DFT results

| formula | space group | case | theory | result | observed |
|---|---|---|---|---|---|
| Sn2S3O12 | No. 148 | -2% equibiaxial strain in (0001) | rev-vdW-DF2 | a-axis lattice constant 8.343 angstrom; c-axis length 24.36 angstrom; ρ_calc 3.566 g/cm³; average nearest-neighbour interatomic distance 1.572 angstrom; min. S–1NN distance 1.455 angstrom; maximum distance from S to its first-shell neighbors 1.529 angstrom | - |
| 1T-HfS2 | - | - | HSEsol | calculated E_g 1.6 eV | band gap 2.0 eV (1T layered) |
| L12 FeNi3 | - | - | DFT-r2SCAN | volume per atom 11 Å³/atom | volume 11.14 Å³/atom (diffraction) |
| ordered Hf0.5Zr0.5C | No. 166 | (0001)-plane biaxial strain: -1.5%, cell clamped out of plane | DFT-PBEsol | average nearest-neighbour interatomic distance 2.292 angstrom; min. Zr–1NN distance 2.305 angstrom; maximum distance from Zr to its first-shell neighbors 2.308 angstrom | - |
| B2 CoAl | No. 221 | +1.5% [001] uniaxial strain | PET-MAD-S 1.6 (machine-learned potential) | strain energy per atom 2.050 meV/atom; uniaxial normal stress (compression negative) 3.882 GPa | - |
| ordered Sc0.5In0.5N | No. 25 | - | MACE-MPA-0 (machine-learned potential) | volume per atom 12 Å³/atom | - |
| ZrSiS | No. 129 | - | DFT-PBEsol | arithmetic mean of the Voigt and Reuss shear moduli 95.02 GPa; Young's modulus (Voigt–Reuss–Hill average) 232.9 GPa; C11 265.4 GPa; C12 88.96 GPa; C13 80.02 GPa; C33 244.6 GPa | - |
| ScIn2AlN4 | No. 156 | - | PET-MAD-S 1.6 (machine-learned potential) | frequency of the lowest Γ-point optical mode (negative values denote imaginary frequencies) 70.14 cm-1 | - |